Calculated properties

We ran DFT-LDA on ordered BiSbSe$_{0.5}$Te$_{2.5}$ (space group Pm) and found that its average volume per atom is 31.4 Å³ per atom.

We ran GGA-PBE on CaGa4O7 (space group C2/c) and found that its average volume per atom is 14.0 Å³ per atom. In experiments on it, the volume is 13.36 Å³/atom (diffraction).

When the (100) surface of α-ThSi2-type LaSi2 (space group I41/amd) (8.7 Å film) is calculated with GGA-PBE (remark: doubtful), the density of states N(E) averaged over approximately E$_F$ ± 0.2 eV is 0.691 states/eV per atom.

We ran GGA-PBE on the MgZn$_2$O$_3$(010) surface (space group Imm2) (19.6 Å film) and found that its average distance from each atom to its closest neighbor is 1.969 angstrom, its vertical distance between the film's topmost and bottommost nuclei is 17.89 angstrom and its shortest nearest-neighbor distance is 1.876 angstrom.

We ran GGA-PBE on TaNbCTe (space group Imm2) and found that its B$_0$ is 149 GPa.

We ran r²SCAN on C$_\text{P}$ (site 2 of 2) in TiP-type hafnium monophosphide (1 in 16) and found that its substitutional energy is 0.94 eV.

We ran GGA-PBEsol on neutral Va$_\text{Ta}$ in elemental tantalum (space group Im$\bar{3}$m) (32-atom cell, from the pure elements) and found that its defect formation energy is 3.04 eV. In experiments on Ta (Im-3m), the vacancy formation energy is 2.9 eV (by positron annihilation).

When Bi$_\text{Ge}$ (site 3 of 3) in ordered Ge$_{0.3}$Si$_{0.7}$ (space group P1) (1 in 9) is calculated with r²SCAN, the length of lattice vector a is 3.915 angstrom, the b-axis length is 5.540 angstrom, the unit-cell edge length c is 10.36 angstrom, the ⟨d$_{NN}$⟩ (dopant site, 4-fold coordination) is 2.662 angstrom and the atomic volume change ΔΩ/Ω$_0$ is 2.045 %.

We ran SCAN on P$_\text{C}$ (next to 3 Ti and 3 Zr) in ZrTi$_2$C$_3$ (space group P$\bar{3}$m1) (1 in 12) and found that its density of states N(E) averaged over approximately E$_F$ ± 0.4 eV is 0.178 states/eV per atom.

When TiNbC2 (space group R-3m) is calculated with GGA-PBEsol, the average volume per atom is 10.5 Å³ per atom.

We ran PW91 on a sheet of alpha-germanium(II) selenide (1 layer) and found that its VBM depth below vacuum is 4.60 eV. As measured, GeSe (orthorhombic (GeS-type, Pnma)) has an ionisation energy of 5.47 eV (photoemission).

When the L10 AuAg(101) surface (7.2 Å film) is calculated with PW91, the work function Φ is 4.77 eV.

We ran HSE06@PBE on a sheet of GeAsSe (space group Pnna) (1 layer) and found that its calculated E$_{gap}$ is 2.75 eV.

When the CdZn$_2$S$_3$(100) surface (space group I$\bar{4}$m2) (5.9 Å film) is calculated with PBE+rVV10L (remark: doubtful: it includes the strain energy of another functional's geometry), the surface formation energy is 0.55 J/m^2.

When TaWSi$_4$ (space group C2/m) is calculated with PET-MAD-S 1.6 (machine-learned potential), the ΔH$_f$ is -0.34 eV/atom.

We ran GGA-PBE on Hf$_\text{Nb}$ (site 1 of 2) in ordered Ta$_{0.5}$Nb$_{0.5}$As$_{0.25}$P$_{0.75}$ (space group C2) (12.5% Hf) and found that its density of states N(E) averaged over approximately E$_F$ ± 0.4 eV is 0.257 states/eV per atom.

We ran revPBE on CaTi$_2$O$_4$ (space group Cmcm) and found that its ΔH$_f$ is -2.90 eV/atom.

When a (001) film of burnt lime (about 14 Å thick) is calculated with rSCAN, the E$_{vac}$ − E$_{CBM}$ is 0.91 eV.

We ran r²SCAN on the hexagonal close-packed zirconium(10$\bar{1}$1) surface (12.1 Å film) and found that its calculated E$_{gap}$ is 0.00 eV. As measured, bulk Zr (P63/mmc) has a band gap of 0 eV (a metal, no gap).

We ran HSE06@PBE on the magnesium metasilicate(100) surface (space group C2/m) (18.8 Å film) and found that its E$_{vac}$ − E$_{CBM}$ is 2.85 eV.

When ordered MoS$_{1.25}$Te$_{0.75}$ (space group Pm) is calculated with PBE+D3(BJ), the calculated E$_{gap}$ is 0.20 eV.

When Sc3In2N5 (space group I4/mmm) is calculated with PET-MAD-S 1.6 (machine-learned potential), the modulus of rigidity (Hill average) is 128.6 GPa, the Young's modulus (Voigt–Reuss–Hill average) is 315.0 GPa, the elastic stiffness c11 is 387.1 GPa, the elastic stiffness c12 is 68.53 GPa, the elastic stiffness c13 is 120.7 GPa and the elastic stiffness c33 is 321.4 GPa.

When the (11-20) surface of NaYF4 (space group R-3m) (5.9 Å film) is calculated with PET-MAD-S 1.6 (machine-learned potential), the surface formation energy is 0.67 J/m^2.

We ran GGA-PBEsol on Al$_\text{Cr}$ in a sheet of GeCrTe$_3$ (16.7% Al) and found that its E$_{vac}$ − E$_{CBM}$ is 4.60 eV.